Simulation summary

| compound | space group | system | method | result | experiment |
|---|---|---|---|---|---|
| Al | Im-3m | at 10 GPa | r²SCAN | lattice parameter along the a axis 3.082 angstrom; crystallographic density Dx 3.061 g/cm³; average nearest-neighbor distance ⟨dNN⟩ 2.669 angstrom; smallest first-neighbour distance of aluminum 2.669 angstrom; longest Al bond length in the first coordination shell 2.669 angstrom; relative volume change -9.328 % | Al (phase not stated) at ambient pressure: density 2.7 g/cm³ (293 K, cubic) |
| zircon-type VLaO4 | - | +1.5% biaxial strain parallel to (001) | HSE06 | lattice parameter along the a axis 7.572 angstrom; c-axis lattice parameter 6.470 angstrom; crystallographic density Dx 4.545 g/cm³; average nearest-neighbor distance ⟨dNN⟩ 1.842 angstrom; smallest first-neighbour distance of lanthanum 2.525 angstrom; longest La bond length in the first coordination shell 2.525 angstrom | unstrained VLaO4 (I41/amd): a = 7.458, c = 6.542 Å (X-ray diffraction) |
| V2NiB2 | Pnnm | - | PBE | lattice parameter along the a axis 6.857 angstrom; cell parameter along the b axis 8.896 angstrom; c-axis lattice parameter 3.105 angstrom | - |
| TiCaK2Se4 | P-1, triclinic | ordered, space group P2/m | r²SCAN | lattice parameter along the a axis 4.005 angstrom; cell parameter along the b axis 7.125 angstrom; c-axis lattice parameter 7.862 angstrom; crystallographic density Dx 3.723 g/cm³; average nearest-neighbor distance ⟨dNN⟩ 2.815 angstrom | - |
| parkerite-type Bi2Pd3Se2 | - | -0.75% uniaxial deformation along [001] | r²SCAN | lattice parameter along the a axis 11.89 angstrom; cell parameter along the b axis 8.548 angstrom; c-axis lattice parameter 8.420 angstrom; crystallographic density Dx 9.520 g/cm³; average nearest-neighbor distance ⟨dNN⟩ 2.571 angstrom; smallest first-neighbour distance of bismuth 2.782 angstrom | Bi2Pd3Se2 (C2/m): a = 11.748, b = 8.433, c = 8.422 Å (293 K, X-ray powder diffraction, on the paper's own axes) |
| CrMo2W2C5 | Amm2, orthorhombic | -1.5% biaxial strain parallel to (001) | r²SCAN | lattice parameter along the a axis 2.757 angstrom; cell parameter along the b axis 2.841 angstrom; c-axis lattice parameter 25.07 angstrom; crystallographic density Dx 11.36 g/cm³; average nearest-neighbor distance ⟨dNN⟩ 2.142 angstrom; smallest first-neighbour distance of carbon 2.083 angstrom | - |
| Ag5Se2Cl | C2/m, monoclinic | - | HSE06 | lattice parameter along the a axis 7.032 angstrom; cell parameter along the b axis 7.157 angstrom; c-axis lattice parameter 8.033 angstrom; crystallographic density Dx 6.701 g/cm³; average nearest-neighbor distance ⟨dNN⟩ 2.619 angstrom; β (conventional cell) 116.1 deg | - |
| ZrV2MgO6 | R3, rhombohedral | ISPIN = 1 | r²SCAN | lattice parameter along the a axis 5.121 angstrom; c-axis lattice parameter 13.73 angstrom; crystallographic density Dx 5.005 g/cm³; average nearest-neighbor distance ⟨dNN⟩ 1.971 angstrom | - |
| cubic CaSiO3 perovskite | - | pressurized to 6 GPa | HSE06 | lattice parameter along the a axis 3.542 angstrom; crystallographic density Dx 4.340 g/cm³; average nearest-neighbor distance ⟨dNN⟩ 1.918 angstrom; smallest first-neighbour distance of oxygen 1.771 angstrom; longest O bond length in the first coordination shell 1.771 angstrom; relative volume change -2.313 % | CaSiO3 (perovskite, Pm-3m) at ambient pressure: density 4.23 g/cm³ (298 K) |
| ordered Si0.125Ge0.875 | P-4m2, tetragonal | pressurized to 1.5 GPa | r²SCAN | lattice parameter along the a axis 3.966 angstrom; c-axis lattice parameter 11.19 angstrom; crystallographic density Dx 5.061 g/cm³; average nearest-neighbor distance ⟨dNN⟩ 2.422 angstrom; smallest first-neighbour distance of germanium 2.400 angstrom; longest Ge bond length in the first coordination shell 2.438 angstrom | - |
| Sn4Cu2Ag | C2/m, monoclinic | - | r²SCAN | lattice parameter along the a axis 12.96 angstrom; cell parameter along the b axis 4.268 angstrom; c-axis lattice parameter 5.572 angstrom; crystallographic density Dx 7.984 g/cm³; average nearest-neighbor distance ⟨dNN⟩ 2.776 angstrom; β (conventional cell) 106.6 deg | - |
| SbP5 | Cm | -1.5% biaxial strain in the (001) plane | r²SCAN+D3(BJ) | lattice parameter along the a axis 12.94 angstrom; cell parameter along the b axis 3.434 angstrom; c-axis lattice parameter 5.627 angstrom; crystallographic density Dx 3.819 g/cm³; average nearest-neighbor distance ⟨dNN⟩ 2.285 angstrom; smallest first-neighbour distance of antimony 2.518 angstrom | - |
| AuSb3O6 | P2/m, monoclinic | pressurized to 5 GPa | PBEsol | lattice parameter along the a axis 3.851 angstrom; cell parameter along the b axis 5.472 angstrom; c-axis lattice parameter 6.708 angstrom; crystallographic density Dx 7.862 g/cm³; average nearest-neighbor distance ⟨dNN⟩ 2.081 angstrom; smallest first-neighbour distance of oxygen 1.985 angstrom | - |
| Ga3AlSe2S2 | P3m1 | - | HSE06+D3 | lattice parameter along the a axis 3.666 angstrom; c-axis lattice parameter 16.22 angstrom; crystallographic density Dx 4.032 g/cm³; average nearest-neighbor distance ⟨dNN⟩ 2.388 angstrom; smallest first-neighbour distance of aluminum 2.331 angstrom; longest Al bond length in the first coordination shell 2.497 angstrom | - |
| CH8N4O4Te | P-1, triclinic | -1% biaxial strain parallel to (100) | r²SCAN+D3(BJ) | lattice parameter along the a axis 6.932 angstrom; cell parameter along the b axis 6.931 angstrom; c-axis lattice parameter 7.720 angstrom; crystallographic density Dx 2.708 g/cm³; average nearest-neighbor distance ⟨dNN⟩ 1.239 angstrom; smallest first-neighbour distance of nitrogen 1.010 angstrom | - |
| tetragonal TiBe12 | - | - | r²SCAN | lattice parameter along the a axis 7.325 angstrom; c-axis lattice parameter 4.153 angstrom; crystallographic density Dx 2.325 g/cm³; average nearest-neighbor distance ⟨dNN⟩ 2.159 angstrom | a = 7.376, c = 4.2 Å (powder, 303 K, X-ray diffraction), density 2.28 g/cm³ (ceramic) |